DFT results

GW (G0W0 from PBE) run on ordered Ba0.5Sr0.5F2 (space group No. 129) finished: calculated band gap = 9.77 eV
HSE06@PBE run on InGaAl2P4 (space group No. 8), -4.5% biaxial strain in the (001) plane finished: calculated band gap = 1.58 eV
HSE06@PBE run on orthorhombic Ta3N5, -1% biaxial strain in the (001) plane finished: calculated band gap = 2.34 eV
PBEsol run on ordered ZnSe0.6Te0.4 (space group No. 44), +1% uniaxial strain along [001] finished: calculated band gap = 0.75 eV
PBEsol run on SrPbAsI (space group No. 25) (remark: doubtful: the gap is so narrow that the bands may be crossed or inverted) finished: calculated band gap = 0.13 eV
PBEsol0 run on ordered GeS0.25Se0.75 (space group No. 6), +2% uniaxial strain along [100], other dimensions held finished: calculated band gap = 2.11 eV; vs lab value: GeS0.25Se0.75 (alloy, Pnma): band gap 1.27 eV (nanostructure, diffuse reflectance)
PBEsol run on Zr2Ti2VN5 (space group No. 166), -1.6% biaxial strain in the (0001) plane finished: calculated band gap = 0.00 eV
HSE06@PBE run on antifluorite Na2O finished: calculated band gap = 3.36 eV
HSE06@PBE run on MgZnSn2O6 (space group No. 146), +1.2% biaxial strain in the (0001) plane finished: calculated band gap = 3.60 eV
GW (G0W0 from PBEsol) run on VCoSi (space group F-43m), -3% biaxial strain in the (001) plane, other dimensions held finished: calculated band gap = 0.74 eV
B3LYP run on Sr2HfSnO6 (space group No. 225) finished: calculated band gap = 6.16 eV
B3LYP run on Ca2VN3 (space group C2/c), at 6 GPa finished: calculated band gap = 3.23 eV
WC run on cubic BaTiO3 (space group Pm-3m) finished: calculated band gap = 1.72 eV; vs lab value: band gap 3.41 eV (thermal gap from high-temperature equilibrium conductivity (above 600 C), conductivity minimum vs PO2)
LDA run on HfSnSi2O8 (space group No. 119), -2% biaxial strain in the (110) plane finished: calculated band gap = 3.03 eV
PBE+D3(BJ) run on AlB5N6 (space group No. 187) finished: calculated band gap = 2.47 eV
LDA run on Al4P2AsSb (space group No. 25) finished: calculated band gap = 0.53 eV
GLLB-SC run on Sc2O3 (space group No. 167), -1% uniaxial strain along [0001] finished: calculated band gap = 7.47 eV; vs lab value: unstrained Sc2O3 (Ia-3): optical gap 5.65 eV (polycrystal, Tauc analysis of the UV absorption edge)
GFN1-xTB (tight binding) run on TiMo2PtS8 (space group P3m1), -2% biaxial strain in the (0001) plane (remark: doubtful: it relaxed to a cell whose proportions differ from the given one's by over 8%) finished: calculated band gap = 0.00 eV
r2SCAN run on CuC6 (space group No. 191) finished: calculated band gap = 0.00 eV
GW (G0W0 from PBEsol) run on ScIn2GaO6 (space group No. 146) finished: calculated band gap = 3.81 eV
PBE run on Ta2PSbS2 (space group No. 8) finished: calculated band gap = 0.00 eV
HSE06@PBE run on Na5Cl3I2 (space group C2/m), -0.5% biaxial strain in the (001) plane finished: calculated band gap = 4.36 eV
PBE+D3(BJ) run on RbAgBrI (space group No. 160) finished: calculated band gap = 2.27 eV
PBE0@PBE run on Sn2Ge3SiN8 (space group No. 5), +3.6% biaxial strain in the (001) plane finished: calculated band gap = 2.50 eV
HSE06 run on SrCaTi2O6 (space group No. 121), -3.6% biaxial strain in the (001) plane, other dimensions held finished: calculated band gap = 3.89 eV
PBEsol+D3(BJ) run on ordered Zn0.5Hg0.5S (space group No. 115) finished: calculated band gap = 0.57 eV
HSE06@PBE run on Al4GeO8 (space group No. 12), on the lattice of Ga4GeO8 finished: calculated band gap = 4.91 eV
GW (G0W0 from PBE) run on AsSbSTe2 (space group R3m), at 3 GPa (remark: doubtful: the step to a band edge, which was taken from another method's bands, may not hold here) finished: calculated band gap = 0.19 eV
HSE06 run on anatase HfO2 finished: calculated band gap = 6.05 eV; vs lab value: HfO2 (monoclinic, P21/c): band gap 5.7 eV
r2SCAN run on Pb2HfTiO6 (space group No. 25) finished: calculated band gap = 2.70 eV
WC run on ScAu2NiO4 (space group No. 164) (remark: not the ground state) finished: calculated band gap = 0.00 eV
HSE06@PBE run on ordered Ga0.75Al0.25P (space group No. 8), -1% biaxial strain in the (010) plane finished: calculated band gap = 2.15 eV